vdW-DF2 gives HfTaCS (P-6m2) a volume of 15 Å³ per atom.
LAK gives Pt$_4$Sb (I4/m, #87) a volume of 17 Å³ per atom.
r²SCAN gives SrSnS2 (R-3m) a volume of 27 Å³ per atom.
r²SCAN gives Zr8Co2FeNi (P422) a volume of 18 Å³ per atom.
SevenNet-l3i5 (machine-learned potential) predicts that Ti$_3$TaCN$_3$ (P4/mmm, #123) has a volume of 10 Å³ per atom.
PET-OMAD-S (machine-learned potential) predicts that rock salt zirconium nitride has a volume of 12 Å³ per atom. As measured, it has a volume of 11.99 Å³/atom (diffraction).
PET-OMat-S (machine-learned potential) predicts that Ca$_6$TiS$_8$ (Fm$\bar{3}$m, #225) has a volume of 24 Å³ per atom.
r2SCAN+D3(BJ)-ATM predicts that Zr$_2$In$_2$N (R$\bar{3}$m, #166) has a volume of 19 Å³ per atom.
MACE-MPA-0 (machine-learned potential) predicts that C40 chromium disilicide (+1.5% [11$\bar{2}$0] uniaxial strain) has a volume of 12 Å³ per atom. Experiment gives unstrained CrSi2 (P6422) a volume of 12.02 Å³/atom (diffraction).
SevenNet-0 (machine-learned potential) gives AgIn$_2$AsS$_2$ (I$\bar{4}$m2, #119) (at 2 GPa) a volume of 26 Å³ per atom.
r2SCAN+D3(BJ) gives Al2HfO5 (Cmcm) a volume of 11 Å³ per atom.
PET-OMAD-S (machine-learned potential) gives orthorhombic lanthanum yttrium oxide (+1.2% biaxial strain parallel to (001)) a volume of 15 Å³ per atom.
r2SCAN+D3(BJ) predicts that CS14 (R-3m) (at 3 GPa) has a volume of 22 Å³ per atom. Measurements on CS14 (R-3m) at ambient pressure find a volume of 25.30 Å³/atom (diffraction).
SevenNet-l3i5 (machine-learned potential) predicts that zinc blende SiGe (+2.25% [110] uniaxial strain) has a volume of 22 Å³ per atom.
PET-OMat-S (machine-learned potential) gives Cu$_2$MgSiS$_3$Te (Cm, #8) a volume of 21 Å³ per atom.
LDA gives Cd2Cl3Br (Pmm2) a volume of 24 Å³ per atom.